{"compound": "β-CrPO4", "space_group": "Cmcm", "method": "r2SCAN+U", "ρ [g/cc]": 3.94, "E_compound − E_competing phases [meV atom⁻¹]": -36}
{"compound": "rhombohedral Ti4Sc2BeLiN7", "space_group": "R3m", "method": "r2SCAN", "shear modulus of elasticity [GPa]": 175, "elastic modulus (E) [GPa]": 426}
{"compound": "cubic Ag3AsO4", "space_group": "P-43n", "method": "HSE06", "calculated band gap [eV]": 1.24, "observed": "band gap = 1.6 eV (powder)"}
{"compound": "IrTeSe", "space_group": "Pnma", "method": "r2SCAN+rVV10", "shear modulus of elasticity [GPa]": 54, "elastic modulus (E) [GPa]": 139}
{"compound": "Sr2CdTeO6", "space_group": "P21/c", "method": "r2SCAN's bands and phonons, by Fröhlich's formula", "Fröhlich polaron coupling constant (electron or hole, whichever is larger)": 5.5}
{"compound": "In2GeS", "space_group": "Pna21", "system": "temperature: 900, bands: hse06, carriers: holes, doping: 19", "method": "AMSET without the carriers' screening of phonons (r2SCAN's bands fitted to HSE06's, with spin-orbit coupling)", "AMSET hole drift mobility at T = 900 K [cm2/V·s]": 3, "AMSET hole mobility along the second-best axis at 900 K [cm2/V·s]": 3, "fraction of hole scattering due to polar phonons in the pure crystal at 900 K [%]": 93, "Fröhlich scattering rate for holes in the pristine material at 900 K [per ps]": 222.1, "AMSET-calculated mobility at 900 K for a hole concentration of 10¹⁹ cm⁻³ [cm2/V·s]": 2, "AMSET electrical conductivity at 900 K for a hole concentration of 10¹⁹ cm⁻³ [S/cm]": 4}
{"compound": "hexagonal CdPa2C", "space_group": "P63/mmc", "method": "PBEsol", "ρ [g/cc]": 12.20, "E_compound − E_competing phases [meV atom⁻¹]": 45, "total density of states (TDOS) at EF [per eV per atom]": 1.25}
{"compound": "(0 0 1) alpha-WO3 surface", "space_group": "P4/nmm", "method": "r2SCAN+rVV10", "VBM depth below vacuum [eV]": 7.95}
{"compound": "trigonal Ge3W4S11", "space_group": "P-3", "system": "start: r²SCAN, carriers: holes", "method": "G0W0@r2SCAN, with spin-orbit coupling where it matters, averaged at 300 K, over all directions", "G₀W₀ mean hole effective mass mh* [m₀]": 0.82}
{"compound": "orthorhombic RhZrY", "space_group": "Pnma", "system": "spin-orbit: if heavy", "method": "phonons alone in r2SCAN, at 300 K", "phonon-limited electrical resistivity at 300 K (r2SCAN, including any spin-orbit correction) [μΩ-cm]": 87.25, "electron mean free path λ at 300 K (r2SCAN, with any SOC correction) [nm]": 2.6}
{"compound": "trigonal GeSiB38As38", "space_group": "P3", "method": "HSE06", "E_compound − E_competing phases [meV atom⁻¹]": 38}
{"compound": "tetragonal Ga2Zn2Te3", "space_group": "I41/amd", "method": "r2SCAN+rVV10", "ρ [g/cc]": 5.52, "E_compound − E_competing phases [meV atom⁻¹]": 25, "crystal binding energy relative to isolated atoms [eV atom⁻¹]": 2.82}
{"compound": "orthorhombic Be7GeN6", "space_group": "C222", "method": "r2SCAN", "B0 [GPa]": 221}
{"compound": "As2S3", "space_group": "Pnma", "method": "r2SCAN+rVV10", "magnetic moment per atom [μB/atom]": 0.00}
{"compound": "NaThAgAs2", "space_group": "P3m1", "method": "r2SCAN", "ρ [g/cc]": 6.79, "E_compound − E_competing phases [meV atom⁻¹]": 44, "crystal binding energy relative to isolated atoms [eV atom⁻¹]": 4.00}
{"compound": "double perovskite TiCoPr2O6", "method": "r2SCAN+U", "B0 [GPa]": 171}
{"compound": "rhombohedral PdMgO3", "space_group": "R-3", "system": "temperature: 300", "method": "Boltzmann equation in PET-MAD, on a structure that the potential relaxed and DFT didn't", "relative weight of the Wigner coherence term in κ_lat at 300 K (BTE with an ML interatomic potential) [%]": 1.17, "four-phonon scattering rate normalized to the total rate for heat-carrying phonons at 300 K (BTE with MLP force constants) [%]": 4.1, "phonon MFP at 50% of cumulative κL at 300 K from the Boltzmann transport equation with an MLIP [nm]": 70.3, "lattice thermal conductivity along the a axis at 300 K from the Boltzmann transport equation with a machine learning interatomic potential [W m⁻¹ K⁻¹]": 22.52, "κL along b at 300 K (BTE, MLIP) [W m⁻¹ K⁻¹]": 22.52, "κL along c at 300 K (MLIP-BTE) [W m⁻¹ K⁻¹]": 16.10}
{"compound": "cubic Pd3Co", "space_group": "Pm-3m", "method": "r2SCAN", "μ0M [T]": 0.64, "abs((N_↑ − N_↓)/(N_↑ + N_↓)) at EF [%]": 70, "ferromagnetic stabilization energy relative to the lowest competing magnetic order [meV per magnetic atom]": 88, "observed": "Pd3Co (phase not stated): saturation moment per atom = 0.85 μB (extrapolated to 0 K and infinite field, magnetic induction)"}
{"compound": "sulvanite-type TaCu3Te4", "system": "temperature: 300", "method": "Boltzmann equation in PET-MAD, on a structure that the potential relaxed and DFT didn't", "average lattice thermal conductivity at 300 K from the Boltzmann transport equation with a machine-learned potential [W m⁻¹ K⁻¹]": 5.79, "κL along the highest-κL direction (BTE, MLIP, 300 K) [W m⁻¹ K⁻¹]": 5.79, "lowest directional lattice thermal conductivity at 300 K from the Boltzmann transport equation with a machine-learning interatomic potential [W m⁻¹ K⁻¹]": 5.79, "ratio of κL along the most conductive direction to that along the least conductive at 300 K (Boltzmann transport, ML interatomic potential)": 1.00, "average isotopically pure lattice thermal conductivity at 300 K (BTE, machine-learning potential) [W m⁻¹ K⁻¹]": 5.87, "mean relative phonon linewidth at 300 K (BTE, machine-learning potential) [%]": 1.33}
{"compound": "orthorhombic BeSiN2", "space_group": "Pmc21", "method": "r2SCAN", "aa component of the lattice thermal conductivity tensor at 300 K (BTE with r2SCAN force constants) [W m⁻¹ K⁻¹]": 274.58, "κ_lat,b (300 K, BTE, r2SCAN) [W m⁻¹ K⁻¹]": 141.38, "r2SCAN BTE lattice thermal conductivity along c at 300 K [W m⁻¹ K⁻¹]": 168.17, "phonon mean free path at 50% cumulative lattice thermal conductivity at 300 K (BTE, r2SCAN) [nm]": 169.3, "isotope-pure κph at T = 300 K, averaged over directions (BTE, r2SCAN) [W m⁻¹ K⁻¹]": 205.87, "r2SCAN BTE 4ph share of heat-carrying phonon scattering at T = 300 K [%]": 2.3}
{"compound": "tetragonal Os4ZrHf2Sc", "space_group": "I4/mmm", "system": "spin-orbit: if heavy", "method": "the bands' velocities (r2SCAN, with PBEsol's spin-orbit correction)", "plasma energy ħω_p (r2SCAN) [eV]": 4.92}
{"compound": "orthorhombic Nb2TaLiNa2O6", "space_group": "Cmcm", "method": "r2SCAN", "ρ [g/cc]": 6.85, "E_compound − E_competing phases [meV atom⁻¹]": 4, "crystal binding energy relative to isolated atoms [eV atom⁻¹]": 5.97}
{"compound": "trigonal CdTm2O2Cl4", "space_group": "P-3m1", "method": "HSE06", "remark": "4f levels left out", "calculated band gap [eV]": 5.52}
{"compound": "(11-20) rhombohedral Ga8Sr4Ge15 surface", "space_group": "R3", "method": "r2SCAN+rVV10", "remark": "perhaps lowered by a distortion", "surface energy γ [J/m2]": 1.01}
{"compound": "orthorhombic Ga2AgAsS2", "space_group": "Pnnm", "method": "r2SCAN", "magnetic moment per atom [μB/atom]": 0.00}
{"compound": "(1 0 0) triclinic Re2TlKO8 surface", "space_group": "P1", "method": "r2SCAN", "surface energy γ [J/m2]": 0.14}
{"compound": "TaNb6Al", "space_group": "Pmm2", "method": "linear response in r2SCAN", "electron-phonon coupling constant λ": 0.68}
{"compound": "TlNbS3", "space_group": "Pnma", "method": "r2SCAN+rVV10", "cell volume per atom [Å³ per atom]": 22.9}
{"compound": "tetragonal Au3Hf2", "space_group": "I4/mmm", "method": "r2SCAN+rVV10", "shear modulus of elasticity [GPa]": 41, "elastic modulus (E) [GPa]": 113}
{"compound": "(0 0 1) monoclinic Al3BS6 surface", "space_group": "P21/c", "method": "r2SCAN", "surface energy γ [J/m2]": 0.43}
{"compound": "CdSbAs", "space_group": "I212121", "system": "temperature: 300", "method": "r2SCAN+rVV10", "maximum directional lattice thermal conductivity at 300 K from the Boltzmann transport equation with r2SCAN [W m⁻¹ K⁻¹]": 3.44, "isotope-pure κph at T = 300 K, averaged over directions (BTE, r2SCAN) [W m⁻¹ K⁻¹]": 2.59, "r2SCAN BTE 4ph share of heat-carrying phonon scattering at T = 300 K [%]": 12.0, "phonon mean free path at 50% cumulative lattice thermal conductivity at 300 K (BTE, r2SCAN) [nm]": 64.5, "aa component of the lattice thermal conductivity tensor at 300 K (BTE with r2SCAN force constants) [W m⁻¹ K⁻¹]": 1.82, "κ_lat,b (300 K, BTE, r2SCAN) [W m⁻¹ K⁻¹]": 2.49}
{"compound": "MoTe2", "space_group": "P63/mmc", "system": "temperature: 600, bands: hse06, doping: 19", "method": "Boltzmann transport at a constant relaxation time (r2SCAN's bands fitted to HSE06's, with spin-orbit coupling)", "S (ne = 10¹⁹ cm⁻³, T = 600 K, constant τ) [uV/K]": -428, "electron conductivity effective mass at 600 K and a carrier concentration of 10¹⁹ cm⁻³ [m₀]": 0.44, "n-type complexity factor Nv*K* at 600 K and n = 10¹⁹ cm⁻³": 5.6, "doping-optimized n-type power factor at 600 K for a 10 fs scattering time [μW/(cm K²)]": 44.6, "best-axis power factor S²σ at optimal electron doping at 600 K for a relaxation time of 10 fs [μW/(cm K²)]": 50.0, "thermoelectric power factor (PF) anisotropy ratio, best/worst axis, with electron doping optimized for the best axis (T = 600 K)": 1.2}